optB88-vdW//rev-vdW-DF2 gives CH₃NCH adsorbed on CsCl-type RuSi(110) with Ru/Si termination (remark: the same calculation in rev-vdW-DF2 missed its lab check) an E_form (ref. CH₄(g), NH₃(g), H₂(g)) of 2.12 eV. ωB97M-V/SMD//B3LYP-D4 predicts that TS1 of Si(NH₂)₂F-NHSiH₃ + H2O (silicon nitride cluster model, Si–N cleavage, NH₃-assisted, aq.) (3 further explicit waters, etchant at 1 mol/L, associative path; at this point: Si-O forms and H transfer) has a Wiberg bond index of the Si–N bond to the leaving group of 0.77, an IAO charge on the central Si atom of 1.82 e, a leaving N atom charge (IAO) of -1.19 e and a Wiberg bond index (WBI) for the incipient Si–O bond of 0.17. binary-encounter-Bethe (BEB) theory on Hartree-Fock orbitals with an ωB97M-V threshold gives gaseous Ta(NH2) (name: amidotantalum) (remark: not checked against measurements; its ionization threshold is unsure; Hartree-Fock's electronic state may differ from DFT's) an electron-impact TICS at 50 eV of 9.09 Å², an electron-impact TICS at 70 eV of 9.03 Å², an electron-impact TICS at 100 eV of 8.42 Å², an electron-impact TICS at 200 eV of 6.40 Å², an electron-impact TICS at 500 eV of 3.67 Å² and an electron-impact TICS at 1000 eV of 2.21 Å². DFT-r2SCAN gives an In atom (bonded to 7 O; 3.67 Å from the defect) at an O vacancy holding one H (charge -1; as H on metal; the missing O was bonded to 1 In, 1 Ga and 1 Zn; nearest metals Zn at 1.6 Å, In at 2.0 Å, Ga at 2.5 Å, Zn at 3.1 Å and Zn at 3.5 Å) in amorphous InGaZnO4 (cooled at 270 K/ps) (remark: such values missed their lab check, which had only other elements; a learned potential made the glass; it may ionize in a larger cell; metals trap two of the electrons, and in HSE06 such forms are almost never as stable as charge +1; includes a lasting rearrangement of the glass; the sign means little, as η is near 1) a QCC C_Q for In-115 of 104 MHz and a quadrupolar asymmetry parameter ηQ of 0.96. DFT-r2SCAN gives Ge₂LaRu₂ in No. 139 an a-axis length of 4.308 Å and a c of 10.141 Å. In the lab, Ge2LaRu2 (I4/mmm) shows a = 4.314, c = 10.129 Å (polycrystal, X-ray diffraction). r2SCAN+rVV10 predicts that an Cu(111) substrate with a pseudomorphic Fe coating has an ε_min relative to the film's own bcc (110) (tensile > 0) of -11.8 %, an ε_max, principal misfit strain referenced to the film's own bcc (110) (tensile positive) of 8.0 % and a pseudomorphic biaxial strain against an fcc (111) layer at unchanged atomic volume (positive if stretched) of -1.0 %. DFT-HSE06 predicts that N at an interstitial site in zinc-blende aluminum arsenide (most stable configuration on the diffusion path) (remark: not checked against measurements) has a lowest diagonal component of the elastic dipole tensor in its principal axes, for charge state -1 and a Fermi level at the valence band edge (positive if it swells the crystal) of 0.8 eV, an intermediate principal value of the elastic dipole tensor (positive = expansive) for charge state -1, Fermi level at the VBM of 3.8 eV and a P_max(q = -1, EF = E_VBM), largest eigenvalue of the elastic dipole tensor (positive = expansion) of 8.4 eV. DFT-PBEsol predicts that magnesium-doped ZrO₂, monoclinic P21/c polymorph, 3.12% cation-site substitution, 1.56% of O sites vacant as compensation (epitaxially strained to the (001) plane of the polar phase at +2% biaxial strain, in its own lowest-energy orientation, single Zr₃₁MgO₆₃ SQS) (remark: not checked against measurements) has a mean static dielectric constant at fixed strain of 20.0, an out-of-plane static dielectric constant at constant strain, long and twofold axes lying in the film plane of 22.3, a mean high-frequency relative permittivity of 5.20, a smallest principal component of the clamped static dielectric tensor of 17.2, a middle principal static relative permittivity at fixed strain of 20.5 and a largest principal static εr at constant strain of 22.3. r2SCAN+rVV10 gives the reaction [C4H9S]* + AlMe2(OiPr) → Me* + [C4H9S]AlMe(OiPr) (AlMe2(OiPr) = isopropoxodimethylaluminium) at a full inhibitor layer of butanethiol (bound by BuSH → C4H9S* + ½ H2; 6.1 per nm²), less one molecule per cell, on clean (111) surface of copper (slab cell with a surface area of 1.48 nm²) (remark: an unconfirmed saddle) a transition-state Al–S distance (reacting atoms) of 2.25 Å, a transition-state Al–C distance (reacting atoms) of 2.74 Å and a transition-state C–Cu distance (reacting atoms) of 2.12 Å. RPBE//rev-vdW-DF2 predicts that the reaction Ru(acac)3* → Ru(CH3C(O)CHC(CH2)O)(acac)2* + H* on Ru(0001) precovered with 12.6 Si per nm² (1.59 nm² cell, acac: acetylacetonate) (remark: the surface itself rearranges; an adsorbed state may be short-lived; the layer has a lower arrangement that the search missed; the barrier may be far too high, as the path may not begin at the reactant's lowest pose; the layer rearranges into a lower form than its reference; the search may have missed a lower arrangement of the layer; only an estimate, as no saddle converged; the reactant is unbound in this method, so this means little) has an activation barrier relative to the adsorbed reactant of 1.54 eV. PBEsol (partly with r2SCAN force constants) + T-matrix and Boltzmann transport predicts that a P dopant on a Ga site in ZB gallium arsenide (charge state +1, 1 unpaired electron, free-carrier scattering neglected) (remark: the same calculation in r2SCAN missed its lab check on dopants that give free carriers; the defect's scattering is probably a little low; leaves out scattering by the defect's spin or reorientation; from a small supercell, whose images affect the defect strongly) has a threshold defect concentration (10% decrease in lattice thermal conductivity κ_lat, 300 K) of 6.4e+18 cm⁻³ and a threshold defect concentration (50% decrease in lattice thermal conductivity κ_lat, 300 K) of 1.2e+20 cm⁻³. r2SCAN+rVV10 predicts that an unsupported (001) thin film of I41/amd anatase TiO₂ with a thickness of 8 metal-atom layers (clean surface) (remark: not checked against measurements; these methods wrongly put other TiO2 phases below rutile) has an energy with the rutile-structured bulk (P42/mnm) taken as zero of 297.9 meV per cation and an energy of the parent bulk crystal relative to bulk rutile (P42/mnm) of -4.3 meV per cation. r2SCAN-D4//ωB97X-D3(BJ) predicts that a ligand-exchange intermediate for AlCl₃(g) + AlH₃(g) → AlHCl₂(g) + AlH₂Cl(g) (2S+1 = 1, both reactant-side and product-side bonds present) (remark: not checked against measurements) has an enthalpy at 298 K with respect to the infinitely separated reactants of -142.8 kJ/mol. optB88-vdW//rev-vdW-DF2 predicts that the reaction Rh(EtCp)(chd)* + O* → Rh(cyclo[C(CHCH3)CHCHCHCH])(chd)* + OH* on Rh(211) (chd: 1,3-cyclohexadiene) (remark: this method puts whole depositions too far uphill) has a ΔrE for separately adsorbed species of -1.48 eV. B2GP-PLYP-D3(BJ)//ωB97X-D3(BJ) gives the gas-phase dissociation IrMe(CO) → IrMe + CO (remark: not checked against measurements; includes a large, rough spin-orbit shift) a bond strength (BDE, 0 K) of 2.50 eV. HSE06 on r2SCAN geometries gives an O atom (bonded to 4 In; 3.09 Å from the defect) at an O vacancy (charge +2; the missing O was bonded to 4 In; nearest metals In at 2.2 Å, In at 2.4 Å, In at 2.4 Å, In at 2.7 Å and In at 4.0 Å) in amorphous In₂O₃ (remark: such values missed their lab check; a learned potential made the glass) a C_Q (e²qQ/h) of ¹⁷O of -1.75 MHz.